First-principles data

1. YTaIr2Sb2 (space group Pmn21), (100) surface, 11.2 Å film: hybrid DFT (HSE06) calculated min. direct gap 0.447 eV
2. Bi₅SbSe₂Te₇ (space group Cm), 2D sheet, thickness 1 layer: HSE06+D3 calculated min. direct gap 1.459 eV
3. K₂CdSnS₄ (space group C2), (100) facet, 14.2 Å thin film: DFT (r2SCAN) calculated min. direct gap 2.288 eV
4. Hf2ZrSiC4 (space group P3m1), (11-20) surface, 8.7 Å film: DFT (PBEsol) calculated min. direct gap 0.961 eV
5. ZnGaAsS (space group R3m), (11-20) facet, 5.9 Å thin film: DFT (PBEsol) calculated min. direct gap 1.204 eV
6. Pb₂HgS₃ (space group C2/m): DFT (LDA) calculated min. direct gap 0.891 eV
7. SbAsO3 (space group P21/c), sheet, 2 layers: HSE06+D3 calculated min. direct gap 5.028 eV
8. Cs₂LiIrBr₆ (space group P-3m1), (11-20) facet, 11.2 Å thin film: HISS calculated min. direct gap 3.629 eV
9. ordered Ga₀.₆Al₀.₄As (space group I-4m2), (100) facet, 4.0 Å thin film: DFT (LDA) calculated min. direct gap 1.704 eV [measured: Ga0.6Al0.4As (alloy, F-43m): band gap = 1.92 eV (film, 296 K, band-edge photoluminescence peak energy, composition by AES)]
10. BaRhO₆I (space group P312), (11-20) facet, 7.9 Å thin film: DFT (PBEsol) calculated min. direct gap 0.595 eV
11. PbClBr (space group Pnma), (110) surface, 7.8 Å film: BLYP calculated min. direct gap 3.325 eV
12. ZrSe₂ (space group R-3m), 2D sheet, 3-layer slab: HSE06+D3 calculated min. direct gap 1.858 eV, direction-averaged hole mass m_h (harmonic mean) 0.198 m0 [measured: bulk ZrSe2 (P-3m1): smallest direct gap = 1.61 eV]